At the MACE-MPA-0 (machine-learned potential) level, Zr_La in tetragonal LaPd2Ge2 in I4/mmm, no. 139 (1 out of 5) shows a substitutional energy of 1.67 eV. According to GGA-PBE, neutral H_i in monoclinic Zn6S5Se in Cm, no. 8 (cell size N_atoms = 24) has a maximum host-atom displacement Δr_max of 0.488 angstrom. According to SCAN, the (001) surface of rutile GeO2 in P42/mnm (7.3 Å film) has an electron affinity χ of 6.68 eV. At the r2SCAN+D3(BJ) level, a (010)-oriented monoclinic GeSn2N4 surface in P2_1/m, no. 11 (5.0 Å thick) shows a WF of 5.80 eV. According to GGA-PBE, the (110) surface of SnSiGe2 in I-42d (4.2 Å film, hydrogen-capped) has an electron affinity χ of 3.19 eV. At the DFT-LDA level, the (110) surface of TiCo in Pm-3m (10.4 Å film) shows a WF of 3.94 eV. At the r²SCAN level, neutral v_Mo (next to 6 Te) in hexagonal MoSeTe in P-6m2, no. 187 (24-atom cell, μ_i = μ_i(pure element)) (remark: doubtful: it includes the strain energy of another functional's geometry) shows an E_f of 3.00 eV. At the DFT-LDA level, an ultrathin sheet of 2H-molybdenum(IV) telluride in P6_3/mmc, no. 194 (2L) shows an electron band mass of 0.48 m_e. According to GGA-PBEsol, W_Ta in ilmenite-type lithium metatantalate (W doping level: 25%) has a total magnetic moment per cell of 1 μ_B and a largest atomic spin magnetic moment of 0.597 μ_B. At the GGA-PBEsol level, neutral Cu_i in tetragonal ordered Hf0.25Zr0.5Ti0.25O2 in I-4, no. 82 (cell size N_atoms = 24) shows a calculated largest energy gap near the Fermi level of 2.597 eV and a calculated HOMO-LUMO gap of 0.000 eV. At the rigid-ion Morse (force field) level, a (110)-oriented tetragonal ordered Sn0.5Si0.5O2 surface in I4_1/amd, no. 141 (9.3 Å thick) shows a specific surface energy of 2.13 J/m². At the MS2 level, Bi_Sn (next to 3 Ge and 1 Si) in trigonal ordered Si0.5Ge0.25Sn0.25 in P3m1, no. 156 (Bi doping level: 25%) (remark: doubtful) shows an electronic DOS in a window of about ±0.4 eV centered on the Fermi energy of 0.221 states/eV per atom. At the GGA-PBEsol level, Se_S in cubic nickel antimonide sulfide in P2_13, no. 198 (1 out of 8) shows a unit cell dimension a of 5.880 angstrom, a doped-site bond distance d_avg, averaged over the 4 nearest neighbours of 2.467 angstrom and a ΔV_atom/V_atom of 1.197 %. At the DFT-LDA level, the (001) surface of MoSi2-type Ti2Zn in I4/mmm (21.4 Å film) shows an electronic DOS in a window of about ±0.2 eV centered on the Fermi energy of 1.205 states/eV per atom. According to HSE06+D3(BJ), an ultrathin sheet of monoclinic ordered BiSbSe1.5Te1.5 in Pm, no. 6 (2L) (remark: doubtful) has an ionisation energy of 5.23 eV. According to LDA (VWN), a (110)-oriented CuAu-type NiPt surface (7.7 Å thick) (remark: doubtful: it includes the strain energy of another functional's geometry) has a specific surface energy of 2.61 J/m². According to GGA-PBE, triclinic ordered Ba0.5Sr0.5Hf0.25Zr0.75O3 in P-1, no. 2 has a V/N of 14.6 Å^3/atom. At the GGA-PBEsol level, orthorhombic HfTiC in Cmmm, no. 65 shows an enthalpy of formation of -0.69 eV atom⁻¹. At the DFT-LDA level, rhombohedral CdSiCl6 in R3, no. 146 shows an electron band mass of 0.60 m_e. At the MACE-MPA-0 (machine-learned potential) level, orthorhombic ordered LaNiGa1.5Al0.5 in Cmmm, no. 65 shows an enthalpy of formation of -0.64 eV atom⁻¹. At the RPBE level, monoclinic Mg2GeZnO4 in P2/m, no. 10 (remark: doubtful: it includes the strain energy of another functional's geometry) shows an energy of mixing ΔE_mix (reference states: Mg3ZnO4 and Ge3ZnO4, both in space group Cmmm) of 54.33 meV atom⁻¹. At the GGA-PBEsol level, a (001)-oriented C49-titanium disilicide surface (5.3 Å thick) shows a specific surface energy of 1.95 J/m². At the vdW-DF-cx level, monoclinic sodium manganese(III) oxide in P2/c, no. 13 shows a calculated largest energy gap near the Fermi level of 1.429 eV and a calculated HOMO-LUMO gap of 1.429 eV. According to LDA (VWN), rhombohedral antimony(III) sulfide in R-3m, no. 166 (remark: doubtful: the gap is so narrow that the bands may be crossed or inverted) has a calculated E_gap of 0.12 eV. In the lab, Sb2S3 (orthorhombic stibnite, Pnma) shows a band gap of 1.7 eV (single crystal, optical absorption). According to GGA-PBEsol, a (11-20)-oriented trigonal ordered CdS0.5Se0.5 surface in P3m1, no. 156 (4.2 Å thick) has a specific surface energy of 0.30 J/m². At the HSE03 level, rhombohedral ordered AlAs0.375P0.125Sb0.5 in R3m, no. 160 shows a calculated E_gap of 0.99 eV. At the GGA-PBE level, rhombohedral Al2CTe in R3m, no. 160 shows a V/N of 19.6 Å^3/atom. At the r2SCAN+rVV10 level, a neutral Pt vacancy in FeCo2PtNi4 in P-4m2 (32-atom cell, from the pure elements) (remark: doubtful: it includes the strain energy of another functional's geometry) shows an E_f of 2.22 eV. According to r²SCAN, S_Bi in hexagonal Ca3TiCBi2 in P-6m2, no. 187 (1 out of 8) (remark: doubtful) has a substitutional energy of -2.22 eV. At the GGA-PBE level, neutral v_B in AlB2-type titanium diboride in P6/mmm, no. 191 (24-atom supercell, B-rich conditions) shows an E_f of 3.55 eV. At the r²SCAN level, a (10-10)-oriented alpha-quartz silicon dioxide surface in P3_121, no. 152 (15.9 Å thick) shows a specific surface energy of 2.71 J/m². In the lab, it shows a surface energy of 1.03 J/m² (quartz, single crystal, (10-10) face, fracture surface energy). At the rev-vdW-DF2 level, an ultrathin sheet of orthorhombic FeCoSeTe in Pmm2, no. 25 (1 monolayer) shows a calculated E_gap of 0.00 eV.